1. Cs2Mg2KTlTe4 (space group Cm), +1.5% shear strain between [100] and [010]: HSE06 calculated bandgap 2.3 eV
2. CuIn3O (space group No. 127): r2SCAN calculated bandgap 0.0 eV
3. Al4As3GaN2 (space group No. 119), on the lattice of InAl4N2As3: SCAN calculated bandgap 0.0 eV
4. Mg2GeO4 (space group Fd-3m): HSEsol calculated bandgap 5.4 eV [experiment: Mg2GeO4 (spinel, Fd-3m): optical gap 5.1 eV (film, spectroscopic ellipsometry)]
5. Bi2O2Se3Sr2 (space group No. 12), +1.5% biaxial strain in the (001) plane: HSE06 calculated bandgap 1.7 eV
6. orthorhombic antiperovskite OSiSr3, +1.5% shear strain between [100] and [010]: LDA calculated bandgap 0.3 eV [experiment: unstrained OSiSr3 (Pnma): band gap 0.84 eV (powder, diffuse reflectance)]
7. BiIrNiSbSr (space group No. 129): SCAN calculated bandgap 0.0 eV
8. AlErH6 (space group No. 166): HSE06 (remark: doubtful) calculated bandgap 2.9 eV
9. CsCl-type RuV, at 16 GPa: HSE06 calculated bandgap 0.0 eV [experiment: RuV (CsCl type, Pm-3m) at ambient pressure: band gap 0 eV (a metal, no gap)]
10. LaCrO4 (space group I41/a), on the lattice of LaMoO4: BEEF-vdW calculated bandgap 0.0 eV
11. Al2C2Mo (space group No. 187): PBEsol calculated bandgap 0.0 eV
12. AlRh2W (space group No. 123): vdW-DF-cx calculated bandgap 0.0 eV
13. InSbSe4 (space group P2/m): r2SCAN+D3(BJ) calculated bandgap 0.0 eV
14. OsV10 (space group No. 12): PBEsol calculated bandgap 0.0 eV
15. HfZrNb2Ga2 (space group P4/mmm): r2SCAN calculated bandgap 0.0 eV
16. TeZr (space group No. 194), on the lattice of TiTe: LDA calculated bandgap 0.0 eV
17. GeNiRhSi3 (space group No. 11): HSE06 calculated bandgap 0.0 eV
18. HfPtTe4 (space group No. 10): vdW-DF2 calculated bandgap 0.0 eV
19. Mg4NiPd2RhSb4 (space group No. 23): HISS calculated bandgap 0.0 eV
20. Bi2Ge3O9 (space group No. 176), +1% biaxial strain in the (0001) plane: HSE06 calculated bandgap 4.5 eV
21. P2Se (space group No. 164): r2SCAN calculated bandgap 0.0 eV
22. BaAg2SiSe2Te2 (space group Fmm2): HSE12s calculated bandgap 1.4 eV
23. B6Ta2W (space group No. 166), -1% uniaxial strain along [11-20]: MS-PBEl calculated bandgap 0.0 eV
24. OSn (space group No. 31), +6.75% shear strain between [100] and [001]: PBEsol+D3 calculated bandgap 1.3 eV [experiment: unstrained OSn (P4/nmm): band gap 0.7 eV]
25. RbK2Cu3P2 (space group R-3m), +0.75% uniaxial strain along [11-20]: LDA calculated bandgap 1.3 eV
26. Li2HgGeS3Se (space group Cm): OFR2 calculated bandgap 1.6 eV
27. ordered Mg0.8Hg0.2Te (space group No. 166), at 1 GPa: HSE06 calculated bandgap 0.0 eV
28. Cu2HgS2SnTe2 (space group No. 42): HSE06 (remark: doubtful) calculated bandgap 0.3 eV
29. NiWO4 (space group P2/c), at 8 GPa: PBEsol+DMFT calculated bandgap 3.0 eV [experiment: NiWO4 (monoclinic wolframite, P2/c) at ambient pressure: band gap 3.0 eV (powder, 300 K, optical absorption)]
30. ordered Si0.75Ge0.25C (space group No. 8), Cm order with 33% unlike pairs: PBEsol calculated bandgap 2.1 eV
31. AsGa3N2 (space group No. 146), at 4.5 GPa: r2SCAN (remark: doubtful: the gap is so narrow that the bands may be crossed or inverted) calculated bandgap 0.1 eV
32. CoPtNi2Si5 (space group Imm2): TM calculated bandgap 0.0 eV